{"compound": "La3SbSe3", "space_group": "Pnma", "method": "HSEsol", "net magnetic moment μ [μB/atom]": 0.00}
{"compound": "Lu₂AuSnSb", "space_group": "Fd3̄m", "method": "the learned potential PET-MAD, at its own relaxed structure and not DFT's", "MLIP-relaxed volume [Å3/atom]": 27.00, "formation energy from a machine learning potential at its own optimized geometries [eV/atom]": -0.636, "ML-potential decomposition energy (negative if stable, all structures relaxed with the same potential) [meV per atom]": 364}
{"compound": "LuOsBe", "space_group": "P6₃/mmc", "method": "r²SCAN", "cell volume per atom [Å3/atom]": 16.4}
{"compound": "Pb2Ti4O9F2", "space_group": "C2/m", "experiment": "optical gap = 3.0 eV (at an unstated temperature, by diffuse reflectance spectroscopy)", "method": "HSE06", "calculated electronic band gap [eV]": 3.74}